We ran PBE+D3(BJ) on MoSSe (space group P-6m2) (+1.6% biaxial strain in the (0001) plane, other dimensions held) (remark: doubtful) and found that its mean electronic relative permittivity is 13.86. We ran PBEsol on AgCuAu2Sn2 (space group Cmcm) (-1.2% biaxial strain in the (001) plane) (remark: doubtful) and found that its energy relative to the unstrained cell is 2.724 meV/atom. When Al3PAs2 (space group Imm2, orthorhombic) (at 1.5 GPa) is calculated with GFN1-xTB (tight binding), the volume is 21.1 Å³ per atom. When TaWMo2C4 (space group P-6m2, hexagonal) is calculated with r2SCAN, the calculated band gap is 0.00 eV. When LaBiAl2O6 (space group R32, rhombohedral) is calculated with PBE, the energy of formation is -2.63 eV per atom. We ran PET-MAD-S 1.6 (machine-learned potential) on 2H-silicon carbide (started as wurtzite) and found that its energy relative to the P3m1 structure is 9.77 meV/atom. We ran HSE06 on YScGa2N4 (space group Cm, monoclinic) (at 6 GPa) and found that its calculated band gap is 2.53 eV. When ordered Sn0.5Si0.5O2 (space group I-4, tetragonal) (+1% biaxial strain in the (110) plane) is calculated with GW (G0W0@PBE), the calculated band gap is 5.94 eV. When YSc3Al3N7 (space group I4mm, tetragonal) is calculated with PBEsol (remark: doubtful: it includes the strain energy of another functional's geometry), the energy of formation is -1.83 eV per atom. When iron monosilicide (FeSi) (space group Fm-3m, cubic) is calculated with MACE-MPA-0 (machine-learned potential) (remark: not the ground state), the volume is 12.5 Å³ per atom. We ran r2SCAN on ordered Mg0.5Zn0.5O (space group P3m1, trigonal) and found that its static permittivity is 7.2. We ran r2SCAN on SnZnO2 (space group P-6m2, hexagonal) and found that its energy of formation is -0.91 eV per atom. When Hf3Zr3CN5 (space group Cm, monoclinic) (+1% uniaxial strain along [100]) is calculated with PET-MAD-S 1.6 (machine-learned potential), the energy relative to the unstrained cell is 1.457 meV/atom and the uniaxial stress, positive in tension is 3.952 GPa. We ran PBEsol on Ga2S2Te (space group I4_1md, tetragonal) (+1.2% biaxial strain in the (001) plane) and found that its mean electron mass is 0.39 electron masses. We ran MS2 on Y2Ni3PCl (space group R3m) (remark: doubtful: it includes the strain energy of another functional's geometry) and found that its energy of formation is -0.56 eV per atom. When MgMnPCl (space group R3m, rhombohedral) is calculated with r2SCAN (remark: not the ground state), the calculated band gap is 0.00 eV. In experiments on MgGeO3 (R-3), the highest zone-centre phonon is 722 cm⁻¹ (powder, Raman and infrared spectroscopy). When MgGeO3 (space group I4/mcm) is calculated with MACE-MPA-0 (machine-learned potential) (remark: without LO-TO splitting), the top optical phonon is 814 cm⁻¹. When hexagonal cadmium telluride (space group P6_3mc, hexagonal) (+0.8% biaxial strain in the (0001) plane) is calculated with Stillinger-Weber (force field), the energy relative to the unstrained cell is 0.825 meV/atom and the mean in-plane stress, positive in tension is 0.463 GPa. We ran PET-MAD-S 1.6+D3(BJ) (machine-learned potential) on Mg3PSb (space group P3m1, trigonal) and found that its volume is 22.2 Å³ per atom. When Sc4In3N7 (space group R-3m, rhombohedral) (R-3m order with 14% unlike pairs) is calculated with PET-OMAD-S (machine-learned potential), the energy of formation is -1.12 eV per atom. In the lab, unstrained CuI (γ, F-43m) shows a hole mass of 1.4 m_e. When marshite (copper iodide) (+2% biaxial strain in the (111) plane) is calculated with RPBE+U, the hole mass (harmonic mean over directions) is 0.601 m_e, the energy relative to the unstrained cell is 3.896 meV/atom and the mean in-plane stress, positive in tension is 1.037 GPa. We ran LDA on KIn2CP (space group P4mm, tetragonal) (-2.25% biaxial strain in the (110) plane) (remark: doubtful: it relaxed to a cell whose proportions differ from the given one's by over 8%) and found that its volume is 23.2 Å³ per atom. When InAlZnO4 (space group R3m, rhombohedral) is calculated with PBE, the energy of formation is -2.01 eV per atom. We ran MS2 on a two-dimensional crystal of ZrTiP2Cl2 (remark: doubtful) and found that its electron affinity is 4.79 eV. When TaCuAl (space group Amm2, orthorhombic) (at 4 GPa) is calculated with r2SCAN, the lattice constant a is 7.974 Å, the lattice constant b is 4.996 Å, the lattice constant c is 8.467 Å, the density is 10.69 g/cm³, the mean distance to the nearest neighbour is 2.537 Å and the shortest distance from Ta to its first shell of neighbours is 2.828 Å. When ordered GaP0.75As0.25 (space group Cm, monoclinic) is calculated with SCAN, the hole mass (harmonic mean over directions) is 0.183 m_e. Experiment gives SnO2 (P42/mnm) a band gap of 3.6 eV (bulk). When rutile stannic oxide (space group P4_2/mnm, tetragonal) is calculated with HSE06, the calculated band gap is 3.01 eV. When iron (Fe) (space group I4/mmm, tetragonal) (+1.2% uniaxial strain along [001]) is calculated with MACE-MPA-0 (machine-learned potential) (remark: doubtful), the energy relative to the unstrained cell is 0.356 meV/atom and the uniaxial stress, positive in tension is 0.930 GPa. When NiSbS2Te2 (space group P-6m2, hexagonal) is calculated with PET-OMat-S (machine-learned potential), the volume is 25.4 Å³ per atom. When K2NiF4-type Ba2ZrS4 is calculated with WC, the calculated smallest direct gap is 0.554 eV. When B2 ZrRu (space group Pm-3m, cubic) is calculated with MACE-MPA-0 (machine-learned potential), the shear modulus (Hill average) is 73.69 GPa, the Young's modulus (Hill average) is 195.9 GPa, the elastic constant C11 is 334.7 GPa, the elastic constant C12 is 118.9 GPa, the elastic constant C44 is 56.85 GPa and the Poisson's ratio (Hill average) is 0.329. When B2 RuAl (space group Pm-3m) (+2.4% biaxial strain in the (001) plane, other dimensions held) is calculated with PBE, the density of states within about 0.2 eV of the Fermi level is 0.862 states/eV per atom, the mean Fermi velocity is 5.191 10⁵ m/s, the energy relative to the unstrained cell is 21.12 meV/atom and the mean in-plane stress, positive in tension is 9.664 GPa.